First-principles data

tetragonal SrIn3 (space group I4/mcm), compare: mixture by RPBE => RPBE equilibrium volume 30.68 Å³/atom, E_form (GGA-RPBE) -0.287 eV/atom
cubic LiCo2Ge (space group Fm-3m), compare: mixture by RPBE => RPBE equilibrium volume 11.29 Å³/atom, E_form (GGA-RPBE) -0.162 eV/atom; vs lab value: volume = 11.41 Å³/atom (diffraction)